Calculated properties

Sn3SiGe2O12 (P2, No. 3); PBE; calculated electronic band gap: 2.37 eV
titanium dioxide(B), (100)-oriented surface, 11.7 Å slab; HSE06; calculated electronic band gap: 4.32 eV; vs experiment: TiO2 (TiO2 (B), C2/m): band gap 3.0 eV (n-type)
MnCdV2O7 (C2, No. 5); PBE (remark: doubtful); calculated electronic band gap: 0.84 eV
α-tin selenide (Pnma, No. 62), atomically thin sheet, 4 ML; HSE06@PBE; calculated electronic band gap: 1.10 eV; vs experiment: SnSe (alpha phase, Pnma): band gap 1.4 eV (few layers, film, 6 layers, 4.2 K, scanning tunneling spectroscopy)
Si2GeSn (P3m1), (11-20) surface, 4.1 Å film, hydrogen-capped; PBE; calculated electronic band gap: 2.59 eV
MnCu5 (001) (P2/m, No. 10), 6.3 Å slab; LDA (VWN); calculated electronic band gap: 0.00 eV
niobium phosphide (110) (I4_1md, No. 109), 5.8 Å slab; PBEsol; calculated electronic band gap: 0.00 eV; vs experiment: bulk NbP (non-centrosymmetric tetragonal, I41md): band gap 0 eV (metallic, no gap)
AuPS4 (100) (I-4, No. 82), 9.8 Å slab; HSEsol; calculated electronic band gap: 1.38 eV
boron nitride (P-6m2, No. 187); non-SCC DFTB+LJ (tight binding); calculated electronic band gap: 3.93 eV; vs experiment: optical gap 6.04 eV (deep-UV cryogenic micro-photoluminescence of the exciton)
Pb2HfTiO6 (Pmm2, No. 25); HSE06; calculated electronic band gap: 3.63 eV
hafnium tetrachloride (P2/c, No. 13); HSE06@PBE; calculated electronic band gap: 5.45 eV
SnSiO4 (010) (Cmmm, No. 65), 9.7 Å slab; HSE06; calculated electronic band gap: 2.90 eV
WCoAl (P3112), (0001) surface, 10.7 Å film; LDA; calculated electronic band gap: 0.00 eV
cubic CsO4Cl (001), 4.0 Å slab; LDA; calculated electronic band gap: 5.54 eV
Al5AsSb4 (Cm, No. 8); PBE; calculated electronic band gap: 0.48 eV
HZO (010) (P2_1/m, No. 11), 7.1 Å slab; PBE; calculated electronic band gap: 3.58 eV
beta-germanium nitride; HSE06@PBE; calculated electronic band gap: 3.43 eV
indium oxide (100) (C2/m, No. 12), 6.4 Å slab; PBE0+D3(BJ); calculated electronic band gap: 3.19 eV; vs experiment: bulk In2O3 (bixbyite, Ia-3): band gap 2.93 eV
lanthanum arsenate (I4_1/amd, No. 141); HSE06; calculated electronic band gap: 5.66 eV
niobium arsenide (110) (I4_1md, No. 109), 8.5 Å slab; LDA; calculated electronic band gap: 0.00 eV; vs experiment: bulk NbAs (I41md): band gap 0 eV (metallic, no gap)
gallium(II) sulfide (P-6m2, No. 187), atomically thin sheet, 2 ML; HSE06@PBE; calculated electronic band gap: 2.83 eV; vs experiment: GaS (hexagonal layered, P63/mmc): optical gap 3.02 eV (few layers, film, 2 layers, UV-visible absorption spectroscopy)
calcium hydride fluoride (F-43m, No. 216); HSE06@PBE; calculated electronic band gap: 6.21 eV
chromium diantimonide (001) (Pnnm, No. 58), 6.3 Å slab; PBEsol (remark: not the ground state); calculated electronic band gap: 0.00 eV; vs experiment: bulk CrSb2 (Pnnm): band gap 0.1 eV (single crystal, activated resistivity)
tin diselenide (Fd-3m, No. 227); HSE06@PBE; calculated electronic band gap: 0.82 eV; vs experiment: SnSe2 (P-3m1): band gap 1.02 eV